compound	space group	case	functional	remark	result	measured
orthorhombic InAl₃P₂As₂	Pmm2	biaxially strained by +1.5% in the (010) plane	GGA-PBE	-	directionally averaged hole effective mass (harmonic mean) 0.239 m_e	-
WSeTe	-	atomically thin sheet, +2.25% uniaxial strain along the shortest lattice vector	CHGNet 0.3.0 (machine-learned potential)	-	strain energy per atom 2.763 meV per atom; σ2D (uniaxial, tensile positive) 1.047 N/m	-
tetragonal Co₆ZnGeC₂	P4/mmm	-	GGA-PBEsol	-	electronic DOS in a window of about ±0.2 eV centered on the Fermi energy 0.629 states/eV per atom	-
rock-salt PbS	-	-	GGA-PBE	without LO-TO splitting	maximum zone-center phonon frequency (no LO-TO splitting) 58 cm^-1	highest zone-centre phonon 65.04 cm⁻¹ (300 K, zone-centre TO phonon)
wurtzite GaN	P6₃mc	[1-100] axis strained uniaxially by +1%	GGA-PBE	-	a-axis lattice constant 3.241 Å; lattice parameter c 5.236 Å; ρ 5.877 g/cc; mean nearest-neighbor separation 1.971 Å; shortest bond length from N to its first coordination sphere 1.971 Å; first-shell N bond distance (max.) 1.977 Å	unstrained GaN (P63mc): a = 3.18, c = 5.17 Å; unstrained GaN (hexagonal, P63mc): density 6.1 g/cm³ (293 K)
tetragonal Ba₂TiNbO₆	P4/mmm	-	GGA-PBEsol	-	ρ 6.456 g/cc; mean nearest-neighbor separation 2.174 Å; a-axis lattice constant 4.038 Å; lattice parameter c 8.066 Å; ⟨d⟩ from the Ba site to its 12 NNs 2.855 Å	-
orthorhombic SrFeF₄	Cmc2₁	-	PBE+U	-	max. atomic spin moment ms 3.770 μB	-
orthorhombic Al₃As₂Sb	Imm2	biaxially strained by -2% in the (001) plane	GGA-PBEsol	doubtful	direction-averaged optical dielectric constant 10.51	-
rhombohedral CoNiSi₄	R-3m	-	GGA-PBE	-	a-axis lattice constant 3.802 Å; lattice parameter c 37.40 Å; ρ 4.893 g/cc; mean nearest-neighbor separation 2.301 Å	-
ZrSnTe4	P-3m1	-	PBE+D3(BJ)	-	atomic volume 30 Å3/atom	-
bridgmanite (MgSiO3)	Pnma	-0.75% uniaxial strain along [100]	mBJ	-	effective mass of electrons 0.51 m_e	-
high quartz (SiO₂)	-	[0001] axis strained uniaxially by +2%	TPSS	-	effective mass of electrons 0.54 m_e	SiO2 (amorphous): electron mass 0.5 m_e (film, tunnelling effective mass, thermally grown thin oxide, Fowler-Nordheim tunnelling)
TiInO3	R3c	-	GGA-PBEsol	-	ρ 6.194 g/cc; mean nearest-neighbor separation 2.002 Å; a-axis lattice constant 5.449 Å; lattice parameter c 13.18 Å; ⟨d⟩ from the In site to its 6 NNs 2.341 Å	-
ScIn3O6	R3	+3% biaxial strain in the (0001) plane, other dimensions held	GGA-PBEsol	-	mean nearest-neighbor separation 2.155 Å; shortest bond length from In to its first coordination sphere 2.178 Å; first-shell In bond distance (max.) 2.311 Å	-
orthorhombic Zr₄O₇Te	Pmm2	+2.4% [010] uniaxial strain, lateral dimensions fixed	GGA-PBEsol	-	mean nearest-neighbor separation 2.116 Å; shortest bond length from O to its first coordination sphere 1.979 Å; first-shell O bond distance (max.) 2.241 Å	-
orthorhombic Mg₃Sb₂As₂P₂	Cmm2	-	GGA-PBEsol	-	electronic DOS in a window of about ±0.2 eV centered on the Fermi energy 0.253 states/eV per atom	-
orthorhombic GeSn₃O₈	Cmmm	-	rev-vdW-DF2	-	atomic volume 12 Å3/atom	-
Ge3Si3N8	R3	-2.4% biaxial strain in the (0001) plane	GGA-PBE	-	atomic volume 10 Å3/atom	-
wurtzite CdSe	P63mc	-	vdW-DF-C09	-	atomic volume 28 Å3/atom	volume 28.05 Å³/atom (diffraction)
trigonal In₃Ga₂AlN₆	P3m1	-	GGA-PBE	-	calculated Eg^dir 0.292 eV	-
rhombohedral IrCo₃Si₄	R3	+3% [0001]/[1-100] shear strain	revPBE	-	strain energy per atom 3.202 meV per atom; shear stress 2.950 GPa	-
hcp Ag	P6₃/mmc	-	r²SCAN	-	polycrystalline shear wave velocity 1.708 km/s; Debye temperature ΘD from the average sound velocity 221.4 K	Ag (Fm-3m): transverse speed of sound 1.6 km/s (0.99 fine), Debye temperature 225 K (bulk)
tetragonal SrRuO₃	I4/mcm	[100] axis strained uniaxially by -0.75%	PET-OMat-S (machine-learned potential)	-	atomic volume 12 Å3/atom	unstrained SrRuO3 (Pnma): volume 12.08 Å³/atom (diffraction)
cubic LiMg₂Zn	Fm-3m	-	GGA-PBE	-	ρ 2.763 g/cc; mean nearest-neighbor separation 2.868 Å; a-axis lattice constant 6.624 Å; ⟨d⟩ from the Zn site to its 8 NNs 2.868 Å	-
tetragonal ZrTiO₄	P-4m2	-	GGA-PBE	-	atomic volume 11 Å3/atom	-
monoclinic HgZn₇SeTe₇	Pm	[001] axis strained uniaxially by +1%	r²SCAN	-	calculated Eg^dir 0.947 eV	-
VSnS₂Se₂	-	atomically thin sheet, uniaxial strain of -1.5% in the sheet plane, transverse to the shortest primitive vector	GGA-PBE	-	a-axis lattice constant 3.487 Å; lattice parameter b 6.414 Å; mean nearest-neighbor separation 2.478 Å; thickness between the outermost atoms 3.275 Å; shortest bond length from S to its first coordination sphere 2.409 Å; first-shell S bond distance (max.) 2.601 Å	-
Pb2ZnSSe2	I-4m2	-	GGA-PBE	-	effective mass of electrons 0.54 m_e	-
SnSi2O6	C222	-	rigid-ion Morse (force field)	-	atomic volume 17 Å3/atom	-
otavite (CdCO3)	R-3c	+1.5% biaxial strain in the (10-10) plane, other dimensions held	r²SCAN	-	strain energy per atom 3.095 meV per atom; average in-plane normal stress (+ tensile, − compressive) 3.225 GPa	-
CSi3	P3m1	+0.5% biaxial strain in the (0001) plane	Tersoff (force field)	-	atomic volume 15 Å3/atom	-
cubic Cs₂AgYCl₆	Fm-3m	in the unit cell of Cs₂NaYCl₆	GGA-PBEsol	without LO-TO splitting	maximum zone-center phonon frequency (no LO-TO splitting) 284 cm^-1	-